compound, symmetry, case, experimental value, theory, remark, result
ordered CdS₀.₇₅Se₀.₂₅, I4/mmm, -, -, r²SCAN, -, unit-cell parameter a 5.517 angstrom; lattice parameter c 11.02 angstrom; crystallographic density Dx 6.189 g/cm³; mean nearest-neighbor separation 2.727 angstrom
Y₂SbTe, R3m, -, -, vdW-DF-cx, -, density of states N(E) averaged over approximately EF ± 0.2 eV 0.613 states/eV per atom; mean carrier speed at the Fermi energy 3.482 10⁵ m/s
CaMgRh2N2, P4/mmm, -, -, RPA@r²SCAN, doubtful: it includes the strain energy of another functional's geometry, ΔEf -0.33 eV atom⁻¹
LiMgSeI, R3m, -, -, r²SCAN-L, -, ΔEf -1.37 eV atom⁻¹
InCu₂, Fd-3m, -, -, PBEsol, -, min. optical phonon freq. at Γ (imag. as negative) 64.89 cm⁻¹
MgNaRbO₂, C2/c, under 5 GPa, -, r²SCAN, -, V/N 14.7 Å^3/atom
Ta₃ZrC₄, Pm-3m, -, -, OFR2, -, density of states N(E) averaged over approximately EF ± 0.2 eV 0.293 states/eV per atom
Mn₃Ta₂Ti, P4/mmm, -, -, PET-OMat-S (machine-learned potential), -, min. optical phonon freq. at Γ (imag. as negative) 76.95 cm⁻¹
SnPbSe2, P63mc, -, -, BEEF-vdW, -, ΔEf -0.42 eV atom⁻¹
antiperovskite AlLa₃C, -, -, -, PBEsol, without LO-TO splitting, highest-frequency Γ mode without LO–TO splitting 142 cm⁻¹
AgBaSb, P6₃/mmc, -, volume = 30.99 Å³/atom (diffraction), r²SCAN, -, V/N 31.8 Å^3/atom
ordered CuZn₀.₅Cd₀.₅VO₄, C2/m, "(001) biaxial strain, ε = +3%", -, r²SCAN, -, distance from Zn to its farthest first-shell neighbor 2.147 angstrom; strain perpendicular to the (001) plane -2.548 %
SnCu₂Br₆, R-3, under 4 GPa, -, HSE06+D3, -, unit-cell parameter a 6.505 angstrom; lattice parameter c 17.59 angstrom; crystallographic density Dx 5.606 g/cm³; mean nearest-neighbor separation 2.388 angstrom; shortest Sn–neighbor distance in the first coordination shell 2.596 angstrom; distance from Sn to its farthest first-shell neighbor 2.596 angstrom
AuIn2, Fm-3m, "+1.5% uniaxial strain along [110], other dimensions held", -, HSE06, -, min. optical phonon freq. at Γ (imag. as negative) 107.8 cm⁻¹
Cd4Hg2S4TeSe, P1, +1.5% biaxial strain in the (001) plane, -, MACE-MPA-0 (machine-learned potential), -, V/N 29.2 Å^3/atom
SiC₂N₄, Pn-3m, -, -, PBEsol, -, ΔEf -0.21 eV atom⁻¹
NiPt₃Mo₂, P-6m2, -, -, HSEsol, -, c44 95.76 GPa; ν_VRH 0.427; polycrystalline longitudinal sound velocity 4.614 km/s; transverse acoustic velocity vT in polycrystalline form 1.649 km/s; elastic Debye temperature θD 230.8 K
NiCoIr₂, C2/m, "ε_[100] = +0.75%, uniaxial", -, r²SCAN, -, "density of states N(E) averaged over approximately EF ± 0.2 eV 0.986 states/eV per atom; mean carrier speed at the Fermi energy 3.964 10⁵ m/s; spin polarization around the Fermi energy -21.34 %; highest spin magnetic moment among all atomic sites 2.105 μB; elastic strain energy 0.871 meV/atom; σ (uniaxial, tension positive) 3.012 GPa"
AgCsC₂, P4/mmm, -, -, r²SCAN, -, ΔEf 0.26 eV atom⁻¹
KBrI₂, P6₃/mmc, -, -, PBEsol, -, average high-frequency dielectric constant 3.709; orientationally averaged refractive index in the long-wavelength limit 1.926
GePb₅C₂, R3m, -, -, rev-vdW-DF2, -, computed VBM–CBM gap 0.00 eV
TiVW2N2, Imm2, -, -, PBEsol, -, min. optical phonon freq. at Γ (imag. as negative) 144.4 cm⁻¹; electron-phonon mass enhancement parameter λ 0.453; electron MFP at room temperature 4.583 nm
In₅AgS₄Se₄, P-42m, -, -, HSE06, -, computed VBM–CBM gap 1.20 eV
dreyerite (bismuth vanadate), -, -, -, r²SCAN, -, ΔEf -2.12 eV atom⁻¹